Computed values

Within PET-OMAD-S (machine-learned potential), In3YAl2N6 (space group Cm) (remark: without LO-TO splitting) is found to have a top zone-centre optical mode of 686 1/cm.

Within BLYP, Cs2MnSnTe4 (space group Fddd, #70) (+2.4% uniaxial strain along [010]) is found to have a magnetization M of 0.62 μB/atom.

CoNiSn8 (space group C222, #21) was studied in vdW-DF-cx, where its volume per atom equals 22.6 Å^3/atom.

Within SevenNet-0 (machine-learned potential), α-Ti (space group P63/mmc) is found to have an arithmetic mean of the Voigt and Reuss shear moduli of 8.89 GPa, a VRH Young's modulus of 25.89 GPa, a total energy with respect to the face-centered cubic phase of -0.63 meV atom⁻¹, a Hill-averaged Poisson ratio of 0.456, a longitudinal sound velocity vl (polycrystalline) of 4.925 km/s and a polycrystalline shear wave velocity of 1.395 km/s. Experiment gives Ti (P63/mmc) a shear modulus of 44 GPa, a Young's modulus of 110 GPa (approximate), a Poisson's ratio of 0.32 (polycrystal, 295 K), a longitudinal speed of sound of 6.07 km/s (polycrystal, 295 K) and a transverse speed of sound of 3.12 km/s.

Within PBE, Ta4Nb4SiCN4 (space group C222, #21) (remark: doubtful: it includes the strain energy of another functional's geometry) is found to have a formation energy per atom of -0.57 eV atom⁻¹.

Within PET-MAD-S 1.6 (machine-learned potential), Ca3PSb (space group Pmm2, #25) (-2.25% biaxial strain in the (010) plane) is found to have a lowest optical phonon frequency at Γ (imaginary shown as negative) of 78.40 1/cm.

Within PBEsol, TaVS5 (space group Pm) (at 6 GPa) is found to have a magnetization M of 0.00 μB/atom.

Within SevenNet-l3i5 (machine-learned potential), GeSn3Si2N8 (space group C2, #5) is found to have a formation energy per atom of -0.18 eV atom⁻¹.